DFT results

Formula, Space group, Case, expt., Method, Remark, Result
Sn3GeO8, Immm, "Bi substituting for Sn (site 2 of 2), 1 in 6", -, r2SCAN+D3(BJ), doubtful, total spin magnetic moment of the cell 0.221 μ_B; largest on-site spin moment 0.040 μ_B
ThFe2CSi, #63, -, -, r2SCAN meta-GGA, -, electronic density of states near the Fermi level (within about 0.2 eV) 0.566 states/eV per atom
intermetallic TiMo, #65, "v_Mo[0] defect, molybdenum-rich, 32 atoms/cell", -, DFT-LDA, -, defect formation enthalpy ΔH_f 3.0 eV
intermetallic MnNi2Al, #225, "(110) surface plane, 8.1 Å thick film", -, DFT (PBEsol), -, electronic density of states near the Fermi level (within about 0.2 eV) 0.646 states/eV per atom; electron spin polarization in an energy window around E_F -19.33 %; largest on-site spin moment 3.594 μ_B
hafnium zirconium tin oxide (Hf2ZrSnO8), #6, -, -, DFT (PBE), -, heat of formation -2.9 eV per atom
wurtzite ZnSe, P63mc, -, "band gap 2.8 eV (wurtzite, 0 K, direct)", HSE06@PBE, -, theoretical lowest direct bandgap 2.178 eV
BiSbSeTe2, #12, -, -, r2SCAN+rVV10, doubtful: it includes the strain energy of another functional's geometry, heat of formation -0.3 eV per atom
L10 NiFe, -, with -4.5% equibiaxial strain applied parallel to (001), "unstrained NiFe (tetrataenite, tetraauricupride type, P4/mmm): a = 2.533, c = 3.582 Å (primitive tetragonal cell, Z=1)", DFT (PBEsol), -, lattice parameter a 2.355 angstrom; c 3.690 angstrom
magnesium tin nitride (MgSnN2), #156, "(11-20) surface plane, 8.6 Å thick film", -, DFT (PBE), -, electron affinity 4.8 eV
hafnium tantalum silicide (HfTaSi), #69, "(110) surface plane, 8.9 Å thick film", -, DFT (PBE), -, work function φ 3.8 eV
Sn3SiGeC3, #156, -, -, DFT (PBEsol), -, theoretical electronic band gap 0.0 eV
ordered LiTa0.5Nb0.5O3, #38, "(010) surface plane, 9.8 Å thick film", -, DFT (PBEsol), -, theoretical lowest direct bandgap 3.099 eV
magnesium zinc oxide (MgZn2O3), #156, -, -, SevenNet-l3i5 (machine-learned potential), -, atomic volume 12 Å³/atom
ordered W0.5Mo0.5S1.5Se0.5, #8, -, -, r2SCAN+D3(BJ), -, atomic volume 19 Å³/atom
TlAuP2, R3m, -, -, DFT (PBEsol), -, electronic density of states near the Fermi level (within about 0.4 eV) 0.564 states/eV per atom
ordered In0.25Ga0.5Al0.25P, #8, "(010) surface plane, 7.9 Å thick film", -, DFT (PBE), -, specific surface energy 0.7 J/m2
intermetallic FeCoPt, #44, "(100) surface plane, 3.9 Å thick film", -, SevenNet-0 (machine-learned potential), -, specific surface energy 2.2 J/m2
lonsdaleite (C), P63/mmc, "(10-10) surface, 13.1 Å film, hydrogen-capped", "C (diamond, Fd-3m): band gap 5.45 eV (undoped)", non-SCC DFTB+LJ (tight binding), -, theoretical electronic band gap 7.7 eV
zincblende zinc sulphide, #216, "(110) surface plane, 3.9 Å thick film", "electron affinity 3.8 eV ((110) face, photoemission ionisation energy minus band gap)", HSE06@PBE, -, electron affinity 3.1 eV
intermetallic CoFe, #65, "(100) surface plane, 6.9 Å thick film", -, WC, -, electronic density of states near the Fermi level (within about 0.2 eV) 1.078 states/eV per atom; electron spin polarization in an energy window around E_F -73.71 %; largest on-site spin moment 2.843 μ_B
PbZnS2, Cm, "(010) surface, 3.8 Å film", -, GLLB-SC, "doubtful: the cells may differ in a second way, such as a distortion that only some of them made, so their differences needn't come from the stated change", theoretical electronic band gap 4.3 eV
titanium tin oxide (TiSn3O8), #65, "v_Sn[0] defect (site 1 of 2), calculated in a cell of 24 atoms", -, B3LYP, doubtful, theoretical maximum gap around the Fermi energy 1.636 eV; total spin magnetic moment of the cell 4 μ_B; largest on-site spin moment 0.930 μ_B
NbSi3C4, #156, "Ga_Si defect (site 2 of 3), 1-in-12 replacement", -, DFT (PBEsol), "doubtful: the average over energy may be far from the value at the Fermi level itself, and can even change the other way", electronic density of states near the Fermi level (within about 0.4 eV) 0.240 states/eV per atom
titanium monosilicide (TiSi), #65, "(010) surface plane, 16.5 Å thick film", -, DFT (PBEsol), -, work function φ 3.7 eV
Ga2NAs, #160, "(11-20) surface plane, 3.6 Å thick film", -, DFT (PBEsol), -, specific surface energy 0.3 J/m2
ordered Ge0.5Si0.5O2, #65, "(010) surface plane, 15.3 Å thick film", -, HSE06@PBE, -, IP 9.0 eV
ordered GaAs0.5Sb0.5, #156, "(11-20) surface plane, 4.2 Å thick film", -, DFT (PBE), -, IP 5.3 eV
iron palladium (FePd), #166, "(10-10) surface plane, 4.7 Å thick film", -, DFT (PBE), -, magnetic moment per atom 1.7 Bohr magnetons per atom
AuCu3-type lanthanum tristannide, -, -, -, DFT-LDA, doubtful, electronic density of states near the Fermi level (within about 0.2 eV) 0.601 states/eV per atom; avg. Fermi velocity v_F 6.091 10⁵ m/s
antimony sulfide (Sb2S3), -, "Ti_Sb defect (3-fold site) in a sheet, 1-in-12 replacement", -, DFT (PBEsol), -, work function φ 4.8 eV
In4GaP5, R3m, "(11-20) surface, 4.2 Å film", -, PBE+D3(BJ), doubtful: it includes the strain energy of another functional's geometry, specific surface energy 0.7 J/m2
ZrSn2S6, -, "P substituting for S (next to 1 Sn and 2 Zr) in a sheet, 16.7% P", -, r2SCAN meta-GGA, -, work function φ 6.6 eV